Formula; Space group; System; Functional; Remark; Result; experiment
NbMo2CN2; #156; boron atom occupying a carbon lattice site (B_C), 1-in-4 replacement; DFT (PBE); -; electronic density of states near the Fermi level (within about 0.4 eV) 0.283 states/eV per atom; -
η-MgZn2; -; (10-10) face, film thickness 8.9 Å; DFT (r2SCAN); -; surface formation energy 0.9 J m⁻²; -
ordered In0.8Ga0.2As; #44; (100) face, film thickness 4.3 Å; SevenNet-0 (machine-learned potential); -; surface formation energy 0.4 J m⁻²; -
In2GaAlO6; #187; neutral gallium on the indium site (Ga_In), supercell of 30 atoms; HSE06@PBE; -; "theoretical maximum bandgap in the neighbourhood of the Fermi energy 3.344 eV; theoretical E_LUMO − E_HOMO 3.344 eV"; -
Y3Sc2AlN6; #156; carbon atom occupying a nitrogen lattice site (C_N) (site 2 of 6), 5.56% C doping; DFT (PBE); doubtful: the moment doesn't fit the electron count, so bands are partly filled on this k-mesh; theoretical E_LUMO − E_HOMO 0.000 eV; -
TiMoCo; #46; -; RPBE; -; electronic density of states near the Fermi level (within about 0.2 eV) 1.035 states/eV per atom; -
ordered PbS0.5Se0.5; #31; -; DFT (PBE); doubtful: the gap is so narrow that the bands may be inverted; m_e* 0.14 mₑ; -
BaZnAsF; #129; -; DFT (PBEsol); -; "a-axis lattice constant 4.203 Å; c lattice constant 9.450 Å; crystallographic density D_x 5.901 g cm⁻³; average nearest-neighbor distance 2.594 Å; minimum interatomic distance 2.572 Å"; a = 4.238, c = 9.528 Å (tetragonal ZrCuSiAs-type, 300 K, powder XRD)
Sc2Al; -; (11-20)-cut slab, ~7 Å thick, outermost Sc replaced by Zr; DFT (LDA); -; electronic density of states near the Fermi level (within about 0.2 eV) 1.506 states/eV per atom; -
Al2PAs; Pm; -; DFT (PBEsol); -; m_h* (harmonic average over directions) 0.286 mₑ; -
BaPbSO6; #216; neutral sulfur vacancy defect (v_S), supercell of 36 atoms; DFT (PBE); -; "mean outward NN displacement Δr around the defect 0.547 Å; maximum atomic displacement in the host lattice 0.547 Å"; -
LiGaSSe; #31; -; PET-OMat-S (machine-learned potential); doubtful: the cell is unstable against strain in DFT; compression modulus 35 GPa; -